Computed values

Crystal & Symmetry & Case & Method & Result & observed \\
\hline
Ga3P2Sb & P3m1 & (11-20) surface, 7.9 Å film & PET-OMAD-S (machine-learned potential) & surface energy 0.61 J/m2 & - \\
BiPb2Hf2Sr2 & Cc, no. 9 & - & MS2 & density of states within about 0.4 eV of the Fermi level 0.722 states/eV per atom & - \\
Ga2InSb3 & I-4m2, no. 119 & (100) surface, film thickness 8.8 Å & DFT-PBEsol & calculated band gap 0.46 eV & - \\
Al2Ga2InScN6 & Cm, no. 8 & - & DFT (r2SCAN) & volume 12.2 Å³/atom & - \\
chalcopyrite copper gallium diselenide & - & - & DFT (LDA) & calculated smallest direct gap 0.156 eV & band gap = 1.68 eV (chalcopyrite) \\
delta-titanium nitride & - & (001) surface, film thickness 8.4 Å & DFT (r2SCAN) & density of states within about 0.2 eV of the Fermi level 0.532 states/eV per atom & - \\
Cd2Zn2Se3Te & Cm & (010) surface, 4.2 Å film & DFT-PBEsol & ionization energy 5.83 eV & - \\
HfZrO4 (HZO) & P2_1/c, no. 14 & (001) surface, film thickness 8.0 Å & DFT-PBE & calculated smallest direct gap 3.390 eV & - \\
SnGe & P6_3mc, no. 186 & (10-10) surface, hydrogen-terminated film, 3.7 Å thick & DFT (LDA) & distance between the film's outermost nuclei other than H 1.178 Å; shortest distance between two atoms other than H 2.590 Å & - \\
SnGeSe3S & - & two-dimensional (2D) nanosheet & HSE03 & electron affinity 5.52 eV & - \\
Fe3Re & P6_3/mmc, no. 194 & - & DFT-PBE & volume 11.3 Å³/atom & - \\
Cd2HgTe3 & I-4m2 & (100) surface, 7.1 Å film & r²SCAN+D4 & ionization energy 5.40 eV & - \\
Zn2SO & P4/mmm, no. 123 & - & revPBE & lowest optical phonon at the zone centre (negative if imaginary) -157.8 cm⁻¹ & - \\
Ge2SSe & Pmc2_1, no. 26 & - & DFT (LDA) & calculated smallest direct gap 1.028 eV & Ge2SSe (alloy, Pnma): smallest direct gap = 1.38 eV (polarised absorption and photoreflectance) \\
AlScN2 & - & film, in (11-20) orientation,, parent-cubic {110} orientation, thickness of about 9 Å, with replacement of the outermost aluminum by gallium & DFT-PBE & ionization energy 3.86 eV & - \\
PbCdMgO4 & Imma, no. 74 & - & DFT (LDA) & volume 12.9 Å³/atom & - \\